NbMo3Co3 [P-6m2], -0.75% uniaxial strain along [11-20] by HSE => DOS near EF (about ±0.2 eV) 0.599 states/eV per atom
CuCo2IO6 [#146] by GGA-PBEsol => DOS near EF (about ±0.2 eV) 0.808 states/eV per atom, degree of spin polarisation around EF -59.14 %, highest spin magnetic moment among all atomic sites 2.382 Bohr magnetons
Au8In [#139], -1.5% uniaxial strain along [110] by r²SCAN (remark: doubtful) => DOS near EF (about ±0.2 eV) 0.306 states/eV per atom
Y3Hg4Al2 [#12] by LDA => DOS near EF (about ±0.2 eV) 0.579 states/eV per atom
NiAu2CuSn4 [C2/m] by SG4 => DOS near EF (about ±0.2 eV) 0.349 states/eV per atom
α-Co [#194] by HSE (remark: doubtful: the run may have ended in a false, metastable or unconverged electronic or spin state) => DOS near EF (about ±0.2 eV) 0.523 states/eV per atom, degree of spin polarisation around EF -61.27 %, highest spin magnetic moment among all atomic sites 2.030 Bohr magnetons [measured: ordered moment 1.71 μB (powder, for Co)]
LiPt3 [#221] by rVV10+U+SOC => DOS near EF (about ±0.2 eV) 0.597 states/eV per atom
Hf [R-3m] by LAK => DOS near EF (about ±0.2 eV) 0.830 states/eV per atom, ⟨vF⟩ 4.144 10⁵ m/s
CrCo2 [#63], -2% biaxial strain in the (001) plane by GGA-PBEsol => DOS near EF (about ±0.2 eV) 1.095 states/eV per atom, strain energy per atom 16.66 meV atom⁻¹, ⟨σ∥⟩ (tension positive) -13.76 GPa
Mg6GaAl [#123] by LAK => DOS near EF (about ±0.2 eV) 0.362 states/eV per atom
Zr2Nb2Ge3 [#12], +0.75% biaxial strain in the (001) plane by GGA-PBEsol => DOS near EF (about ±0.2 eV) 0.445 states/eV per atom, strain energy per atom 1.593 meV atom⁻¹, ⟨σ∥⟩ (tension positive) 1.817 GPa
Hg2PoTe [#123], +2% uniaxial strain along [110] by GGA-PBEsol => DOS near EF (about ±0.2 eV) 0.580 states/eV per atom, ⟨vF⟩ 8.226 10⁵ m/s, strain energy per atom 3.275 meV atom⁻¹, uniaxial stress σ (positive in tension) 1.658 GPa